formula & symmetry & case & functional & remark & result & measured \\
\hline
3R-molybdenum diselenide & - & atomically thin sheet, 3-layer-thick film & r2SCAN+rVV10 & doubtful & electron affinity 4.20 eV & - \\
Mg₄SnSiO₈ & F4̄3m & - & PBE+D3 & - & volume 10.6 Å³/atom & - \\
Ge₂N₂O(010) & Cmc2₁ & 5.8 Å thick film & PBE0@PBE & - & electron affinity 4.14 eV & - \\
InSnO₃Br & Pmmm & Sb on the Sn site, substituted fraction x = 1/4 & PBEsol & - & density of states within about 0.4 eV of the Fermi level 0.071 states/eV per atom & - \\
chromium phosphide(112̄0) & P6₃/mmc & 9.1 Å thick film & PBE & doubtful & work function 4.55 eV & - \\
Ba4Sn2TiRuO12 & I4/mmm & - & r2SCAN & doubtful: it includes the strain energy of another functional's geometry & energy of mixing from Ba2SnTiO6 and Ba2SnRuO6 in the P4/mmm structure -3.944 meV/atom & - \\
Mg₄ZnHg₃Se₂Te₆ & Cm & - & MACE-MPA-0 (machine-learned potential) & - & bulk modulus 36 GPa & - \\
PtCu4 & R-3m & (10-11) surface, 6.7 Å film & LDA & - & surface energy 2.08 J/m2 & - \\
Nb2O5 & Cmcm & - & r2SCAN & - & calculated band gap 3.13 eV & Nb2O5 (orthorhombic, Pbam): band gap = 3.5 eV \\
CoI2 & P-3m1 & - & rev-vdW-DF2 & - & energy of formation -0.33 eV/atom & formation enthalpy = -88.7 kJ/mol (298 K) \\
CdZnSSe(112̄0) & R3m & 8.0 Å thick film & PBE+D3(BJ) & - & calculated smallest direct gap 1.855 eV & Cd0.5Zn0.5S0.5Se0.5 (wurtzite, P63mc): band gap = 2.45 eV (film, 300 K, optical transmission) \\
beta-molybdenum digermanide & - & Bi on the Ge site, substituted fraction x = 1/18 & MS2 & doubtful: it includes the strain energy of another functional's geometry & substitution energy 2.26 eV & - \\
TiNb₃Ru₆Al₂(101̄0) & P3̄m1 & 3.8 Å thick film & r2SCAN & - & density of states within about 0.2 eV of the Fermi level 0.786 states/eV per atom & - \\
ordered Sc₀.₂₅Al₀.₇₅N & Pm3̄m & - & PBE & - & volume 9.4 Å³/atom & - \\
Mg6CdZnO8 & P2/m & neutral H interstitial, 32-atom cell, from the pure elements & PBEsol & doubtful & defect formation energy 2.08 eV & - \\
ordered InSe₀.₅S₀.₅ & P6₃mc & atomically thin sheet, 2-layer-thick film & PBE+D3(BJ) & - & calculated smallest direct gap 1.283 eV & - \\